DFT results

At the optB88-vdW level, ScMnAsO [P4/nmm] shows a net spin moment of 0.40 μ_B/atom.

At the DFT (LDA) level, ScMnFe2Co2 [Imm2] shows a net spin moment of 1.71 μ_B/atom.

According to DFT-PBEsol, NiSnF6 [R-3] (under 10 GPa pressure) has a net spin moment of 0.25 μ_B/atom.

According to WC, L12 FeCu3 (remark: not the ground state) has a net spin moment of 0.66 μ_B/atom.

At the rVV10 level, VTiMo2Te8 [Pmm2] shows a net spin moment of 0.06 μ_B/atom.

At the DFT (LDA) level, Sc2ZrTiAg8 [I4/mmm] shows a net spin moment of 0.05 μ_B/atom.

According to DFT-PBEsol, Fe2RuAl3 [P4/mmm] has a net spin moment of 0.26 μ_B/atom.

According to DFT-r2SCAN, O3-CoO2 has a net spin moment of 0.33 μ_B/atom.

At the DFT-PBEsol level, BaRhCl6 [R-3m] shows a net spin moment of 0.09 μ_B/atom.

At the DFT-HSE06 level, FeMnPt3Ni4 [Imm2] shows a net spin moment of 1.33 μ_B/atom.

At the MS0 level, DyPtBi [F-43m] shows a net spin moment of 1.62 μ_B/atom.

At the DFT-HSE06 level, FePt2Zn [P4/mmm] shows a net spin moment of 0.96 μ_B/atom.

At the HSE12s level, MnPtNi4 [Cmmm] (+1.5% uniaxial strain along [100], other dimensions held) shows a net spin moment of 1.44 μ_B/atom.

At the DFT-HSE06 level, CrPdFe2Ni2 [Imm2] (remark: not the ground state) shows a net spin moment of 2.07 μ_B/atom.

According to vdW-DF-cx, Ba2LaRuO6 [P-1] (at 4 GPa) (remark: not the ground state) has a net spin moment of 0.30 μ_B/atom.

According to DFT (LDA), MgMnGe [P4/nmm] has a net spin moment of 0.96 μ_B/atom.

According to vdW-DF2, AlB2-type CrB2 (+2.25% equibiaxial strain in (11-20)) has a net spin moment of 0.58 μ_B/atom.

According to DFT-r2SCAN, CoAuCu [P3m1] (under biaxial strain of +3% in the (11-20) plane, other dimensions fixed) has a net spin moment of 0.66 μ_B/atom.

At the DFT-HSE06 level, Gd3GaC [Pm-3m] shows a net spin moment of 4.23 μ_B/atom.

At the AM05 level, TaIrCoAl [R3m] shows a net spin moment of 0.00 μ_B/atom.

According to PBEsol+SOC, Eu2Bi3 [Immm] has a net spin moment of 2.72 μ_B/atom.

At the DFT-HSE06 level, GdSnN [P4/nmm] shows a net spin moment of 2.19 μ_B/atom.

According to r²SCAN0, Au2CrInO4 [C2/m] (remark: not the ground state) has a net spin moment of 0.00 μ_B/atom.

According to r²SCAN+rVV10, hexagonal FeGe [P6/mmm] has a net spin moment of 1.08 μ_B/atom. Experiment gives FeGe (B20, P213) a saturation moment per atom of 0.5 μB (bulk, field-saturated helimagnet).

At the PBEsol+U level, FeCuC5N6O [I4mm] shows a net spin moment of 0.07 μ_B/atom.

According to DFT-HSE06, Heusler Co2FeSn has a net spin moment of 1.50 μ_B/atom. In the lab, Co2FeSn (Fm-3m) shows a saturation moment per atom of 1.295 μB (film, 5 K, magnetometry).

According to DFT-r2SCAN, TaV2MoO6 [R3] (under 7.5 GPa pressure) (remark: doubtful) has a net spin moment of 0.30 μ_B/atom.

According to DFT-PBEsol, VSn2S5Se [P3m1] (on the lattice of ZrSn2S5Se) has a net spin moment of 0.11 μ_B/atom.

According to DFT (LDA), FeNi7 [Fm-3m] (lattice fixed to that of FePd7) has a net spin moment of 0.94 μ_B/atom.

At the DFT (LDA) level, Cu3Ni [I4/mmm] (on the lattice of Cu3Al) shows a net spin moment of 0.00 μ_B/atom.

At the DFT-HSE06 level, Fe2CoPt6Ni3 [C2/m] shows a net spin moment of 1.27 μ_B/atom.

At the AM05 level, NbCo2 [Immm] shows a net spin moment of 0.48 μ_B/atom.